DFT results

ordered SrSe0.5Te0.5 (space group R3m) by r2SCAN -> calculated density 4.593 g cm⁻³, average nearest-neighbour interatomic distance 3.210 Å, length of lattice vector a 4.505 Å, c 23.55 Å, minimum nearest-neighbour distance for Sr 3.157 Å
NbW2 (space group Cmcm), -1.2% isotropic strain within the (100) plane by rMS-RPBEl -> calculated band gap Eg 0.00 eV
CrAs2 (chromium diarsenide) (space group P-6m2) by SCAN -> V/N 16.8 A^3/atom
ordered Ga0.8Al0.2 (space group C2/m) by HSE06 -> E_f 0.07 eV per atom
BaCaP2Zn (space group Cmc2_1) by r2SCAN -> average electron effective mass 0.34 m₀
CuHgTi2 (space group P4/mmm) by OFR2 -> calculated band gap Eg 0.00 eV
CuHfMgRu (space group F-43m) by BEEF-vdW -> E_f -0.25 eV per atom
GeInSb2 (space group R-3m) by PET-OMat-S (machine-learned potential) -> stiffness matrix element C44 26.18 GPa, νH 0.374, longitudinal sound velocity vl (polycrystalline) 3.195 km/s, transverse elastic wave velocity in the polycrystal 1.435 km/s, ΘD (elastic) 161.1 K
CaSiZn (space group C2/m) by r2SCAN -> bulk resistivity at room temperature 52.9 μΩ·cm
ordered Al0.75In0.25OCl (space group Fmm2) by LDA -> V/N 15.4 A^3/atom
Al2NP (space group Pmc2_1), -1% isotropic strain within the (010) plane by ωB97X -> calculated band gap Eg 6.22 eV
GaSb (gallium(III) antimonide) (space group R-3m) by HSE06 (remark: doubtful) -> calculated band gap Eg 0.48 eV; vs experimental value: GaSb (zincblende, F-43m): band gap = 0.81 eV (4 K)
ordered In0.75Al0.25Sb (space group Pm) by r2SCAN -> V/N 33.6 A^3/atom
GaMg6Sn (space group P4/mmm) by HSE03 -> lowest optical-branch frequency at the BZ center (negative for an imaginary mode) 75.73 cm^-1
Al2Co3Ge2 (space group Immm), -0.5% isotropic strain within the (100) plane by HSE06 -> calculated band gap Eg 0.00 eV
K5CuSb2 (space group R-3m) by PBEsol -> lowest optical-branch frequency at the BZ center (negative for an imaginary mode) 36.90 cm^-1, average κL at room temperature 0.447 W m-1 K-1, lattice thermal conductivity κ⊥ (normal to c) at room temperature 0.441 W m-1 K-1, κL,c(300 K) 0.460 W m-1 K-1, directionally averaged lattice thermal conductivity at room temperature without isotope scattering 0.448 W m-1 K-1